Calculated properties

At the LAK level, tetragonal Ti₂Ag [I4/mmm] (uniaxial [001] strain of -0.5%) shows an average DOS within approximately ±0.2 eV of the Fermi level of 0.573 states/eV per atom and an average electron speed at the Fermi level of 3.804 10⁵ m/s.

According to DFT (r2SCAN), orthorhombic Ni₅Al₃ [Cmmm] (+1% equibiaxial strain in (100)) has a frequency of the lowest Γ-point optical mode (negative values denote imaginary frequencies) of 118.8 cm-1.

According to PET-MAD-S 1.6 (machine-learned potential), CsTlI2 [R3m] has a frequency of the lowest Γ-point optical mode (negative values denote imaginary frequencies) of 33.57 cm-1.

According to SevenNet-l3i5 (machine-learned potential), tetragonal ordered In₀.₂Ga₀.₈Sb [I-4m2] has a C44 of 19.14 GPa, a Poisson's ratio from the Hill-averaged bulk and shear moduli of 0.244, an empirical Vickers hardness estimate of 2.415 GPa, a polycrystalline P-wave velocity of 2.965 km s⁻¹, a S-wave velocity of the polycrystalline material of 1.725 km s⁻¹ and a Debye temperature from elastic constants of 181.4 K.

According to BEEF-vdW, orthorhombic PtAu₂Hg [Cmm2] has a calculated Eg of 0.00 eV.

At the DFT-PBEsol level, cubic ZnTa₂N₄ [Fd-3m] shows a Poisson's ratio from the Hill-averaged bulk and shear moduli of 0.268, a polycrystalline P-wave velocity of 6.257 km s⁻¹, a S-wave velocity of the polycrystalline material of 3.522 km s⁻¹ and a Debye temperature from elastic constants of 513.6 K.

According to G0W0+BSE, wolframite-type gallium tantalate (+2.4% equibiaxial strain in (001)) has a 589 nm refractive index with excitonic contributions included of 2.192.

According to DFT (r2SCAN), rhombohedral MgAl₂TiO₆ [R-3] (remark: doubtful) has a me* of 3.95 m0.

According to DFT (r2SCAN), rhombohedral NaLuBi₂O₆ [R3] has a mean atomic volume of 14.7 A^3/atom.

At the DFT (r2SCAN) level, rhombohedral PbGe₄ [R3m] (remark: metallic, and in good metals electrons carry most of the heat; the lattice part leaves out scattering by electrons, so may be too high) shows a frequency of the lowest Γ-point optical mode (negative values denote imaginary frequencies) of 27.24 cm-1 and an in-plane (⊥ c) lattice thermal conductivity at 300 K of 12.11 W/m-K.

At the DFT (r2SCAN) level, monoclinic Ba₃SrHf₂Se₆S₂ [C2] shows an average nearest-neighbor distance for sulfur atoms of 2.369 Å and an average nearest-neighbor distance for selenium atoms of 2.515 Å.

According to DFT-PBEsol, orthorhombic NaTl₃Br₄ [Cmmm] (uniaxial [010] strain of +1%) has an E_strained − E_unstrained of 0.446 meV per atom and a uniaxial stress (+ tensile, − compressive) of 0.420 GPa.

At the r2SCAN+D3(BJ)-ATM level, monoclinic BaSr₂CaSe₂S₂ [P2/m] shows a one-third of the trace of the high-frequency dielectric tensor of 4.644 and an orientationally averaged refractive index in the long-wavelength limit of 2.155.

According to BEEF-vdW, rhombohedral KHCl₂ [R-3m] has a me* of 0.54 m0.

In the lab, ScVO4 (I41/a) shows a highest zone-centre phonon of 826.1 cm⁻¹ (powder, Raman). At the DFT-PBEsol level, orthorhombic scandium vanadate [Cmcm] (remark: without LO-TO splitting) shows a highest optical phonon frequency at Γ of 932 cm-1.

At the DFT (r2SCAN) level, trigonal InAl₃As₃Sb [P3m1] shows a me* of 0.12 m0.

At the r2SCAN+rVV10 level, monoclinic Zr₃Te₄Se₂ [Cm] shows a heat of formation of -1.23 eV/atom.

At the DFT (LDA) level, tetragonal LaCo₂Ga₂ [I4/mmm] shows an average DOS within approximately ±0.2 eV of the Fermi level of 0.553 states/eV per atom.

According to r2SCAN+D3(BJ), Ga2BiSbSe4Te2 [Cm] has a calculated Eg of 0.00 eV.

At the DFT (LDA) level, RuGa2 [Fddd] (at 9 GPa) shows a mean atomic volume of 13.1 A^3/atom.

According to rVV10, monoclinic PS [C2/c] (external pressure of 4 GPa) (remark: without LO-TO splitting) has a highest optical phonon frequency at Γ of 446 cm-1.

At the WC level, cubic VFeSb [F-43m] shows a calculated Eg of 0.33 eV.

According to r2SCAN+D4, GaAlAsSb [P3m1] has a me* of 0.16 m0.

At the PET-OMat-S (machine-learned potential) level, trigonal CGe₂Si₅ [P3m1] shows a mean atomic volume of 18.8 A^3/atom.

According to MS1, Heusler NbRu₂Al (uniaxial [111] strain of +1%) has a calculated Eg of 0.00 eV.

According to DFT-PBEsol, tetragonal Ag₄IClBr₂ [I-4] has a B0 of 36 GPa.

At the r2SCAN+SOC level, NiAs-type IrSn (external pressure of 3 GPa) shows an average DOS within approximately ±0.2 eV of the Fermi level of 0.420 states/eV per atom and an average electron speed at the Fermi level of 7.085 10⁵ m/s.

According to TM, tetragonal Ni₂CuAl [P4/mmm] has an average DOS within approximately ±0.2 eV of the Fermi level of 0.266 states/eV per atom and an average electron speed at the Fermi level of 4.443 10⁵ m/s.

According to rVV10, cubic Mo₇Ge [Pm-3] has a calculated Eg of 0.00 eV.

At the DFT (r2SCAN) level, monoclinic Rb₂NaInI₄ [P2/m] ((100)-plane biaxial strain: +1.5%, cell clamped out of plane) shows a frequency of the lowest Γ-point optical mode (negative values denote imaginary frequencies) of 23.30 cm-1, a one-third of the trace of the high-frequency dielectric tensor of 3.332 and an orientationally averaged refractive index in the long-wavelength limit of 1.825.

According to GFN1-xTB (tight binding), orthorhombic Al₅NP₄ [Imm2] has a shear modulus (VRH average) of 37.58 GPa, an E_VRH of 95.97 GPa, a Poisson's ratio from the Hill-averaged bulk and shear moduli of 0.277, an empirical Vickers hardness estimate of 5.674 GPa, a polycrystalline P-wave velocity of 7.248 km s⁻¹ and a S-wave velocity of the polycrystalline material of 4.025 km s⁻¹.

According to hybrid DFT (HSE06), monoclinic InGaP₂O₈ [C2] has a frequency of the lowest Γ-point optical mode (negative values denote imaginary frequencies) of 54.73 cm-1.